Calculated properties

Crystal  Space group  Method  Remark  Formation energy from the elements [eV atom⁻¹]  experimental value
HfZrMoNi  P4mm  HSE06  -  -0.20  -
WNi2Al3  P4/mmm  r2SCAN  -  -0.43  -
Mg₃AlGaO₆  R3m  SOGGA  doubtful: it includes the strain energy of another functional's geometry  -2.48  -
Mg₃Ir₂PdIn₃  P6̄2m  PBEsol  -  -0.30  -
TaNiAs  P6₃/mmc  PET-OMat-S (machine-learned potential)  -  -0.22  -
Sr2PdH4  I4/mmm  PET-MAD-S 1.6 (machine-learned potential)  -  -0.59  -
RuPtCuAl₃  Amm2  HSE06  -  -0.64  -
CaMgPt2Al  I-4m2  r2SCAN  -  -0.97  -
PtNi₃Se₆  R3  PBEsol  -  -0.30  -
InGaAl3Sb5  Imm2  PET-OMat-S (machine-learned potential)  -  -0.13  -
Hf₃TaBi₂P₂  P3m1  PET-OMAD-S (machine-learned potential)  -  -0.72  -
Sc₂FePd  P4/mmm  RPA@PBEsol  doubtful: it includes the strain energy of another functional's geometry  -0.53  -
MoIr₂Al  P4/mmm  RPA@r2SCAN  -  -0.65  -
K₂MoBr₆  R3̄  r2SCAN+rVV10  -  -1.49  -
Hf₃NiN  Cmcm  HSE06  -  -1.03  -
IrNiSi₂  Pmm2  vdW-DF2  -  -0.20  -
NbNi₃  Pm3̄m  PET-OMat-S (machine-learned potential)  -  -0.13  NbNi3 (Pmmn): formation enthalpy -127.2 kJ/mol (powder, calorimetry)
ordered Al₀.₅In₀.₅Pt  Pmm2  SCAN  doubtful: it includes the strain energy of another functional's geometry  -0.82  -
CsInO₂  R3̄m  PBEsol+D3  -  -1.72  -
TaRuFe₄  F4̄3m  PBEsol  -  -0.14  -
K2PtBr4  P4/mmm  PET-MAD-S 1.6 (machine-learned potential)  -  -1.42  formation enthalpy -920.5 kJ/mol (single crystal, 298 K)
tungsten tetraboride (WB₄)  P6₃/mmc  LDA  -  -0.27  -
BeAu₂GeO₄  I4̄  r2SCAN  -  -1.12  -
CaCdSi  P63/mmc  PET-OMat-S (machine-learned potential)  -  -0.33  -